First-principles data

According to HSEsol, a two-dimensional (2D) nanosheet of InSbSe3 has a calculated min. direct gap of 1.655 eV. At the r2SCAN level, rutile stannic oxide [P42/mnm] (uniaxially strained by +0.75% along [100]) shows a calculated min. direct gap of 1.717 eV. Experimentally, SnO2 (P42/mnm) has a band gap of 3.6 eV (n-type). According to LDA (VWN), m-hafnia (ε_biax = -1.5% in the (100) plane, all other strains zero) has a calculated min. direct gap of 3.898 eV. As measured, unstrained HfO2 (monoclinic, P21/c) has a smallest direct gap of 5.61 eV (powder, 300 K, diffuse reflectance). At the HSE06@PBE level, SnHf2GeO8 [Immm] (10 GPa) shows a calculated min. direct gap of 4.100 eV. At the LDA level, Ga2AlN3 [Cmc21] shows a calculated min. direct gap of 2.631 eV. When Ga2AlN3 (alloy, P63mc) is measured, the band gap is 4.09 eV (film, photoluminescence peak). According to GLLB-SC, SrPbTi2O6 [Pmm2] (-0.75% biaxial strain in the (010) plane) has a calculated min. direct gap of 3.705 eV. At the HSE06 level, Ca4GeN4 [P21/c] (-3% biaxial strain parallel to (010)) shows a calculated min. direct gap of 2.527 eV. According to PBE0@PBE, LiAsF6 (lithium hexafluoroarsenate) [R-3] (+1.6% biaxial strain parallel to (0001)) has a calculated min. direct gap of 9.013 eV.